At the PBEsol level, a sheet of CoCrS2Br2 (uniaxial Δa/a0 = +2% at fixed transverse dimensions, with a the shortest lattice vector) shows a largest on-site spin moment of 2.828 μB, a strain energy per atom of 3.011 meV/atom and a σ2D (uniaxial, tensile positive) of 1.936 N/m. According to HSE06, monoclinic CuWO3F2 (P2_1/m) has a largest on-site spin moment of 0.807 μB. At the r2SCAN level, tetragonal CuC4N6 (P4_2/mnm) shows a largest on-site spin moment of 0.713 μB. Measurements on CuC4N6 (Pnnm) find an ordered moment of 1.05 μB (powder, for Cu). At the r2SCAN level, tetragonal RbCuMnTe2 (I-4m2) (under uniaxial strain of -1.2% in the [001] direction) shows a largest on-site spin moment of 4.313 μB, a strain energy per atom of 0.445 meV/atom and a longitudinal stress in uniaxial tension (+) or compression (−) of -0.383 GPa. According to PBEsol, rhombohedral MgNiSn2O6 (R3) (ferromagnetically ordered) has a largest on-site spin moment of 1.570 μB. According to HSE06, tetragonal BaCaMnCoO5 (I4/mmm) has a largest on-site spin moment of 3.491 μB. According to HSEsol, rhombohedral ErAlH6 (R-3m) has a largest on-site spin moment of 2.935 μB. At the LC-ωPBE level, langasite-type Ba3Fe3Si2TaO14 (up-up-down spin configuration) shows a largest on-site spin moment of 4.158 μB and a ΔE vs. the FM-start solution of -18.36 meV per Fe atom. At the r2SCAN level, L12 VPd3 (biaxially strained by +0.5% in the (001) plane) shows a largest on-site spin moment of 1.697 μB. According to HSE06, trigonal VMo2TaSe8 (P3m1) (under uniaxial strain of -1.5% in the [11-20] direction) has a largest on-site spin moment of 1.289 μB.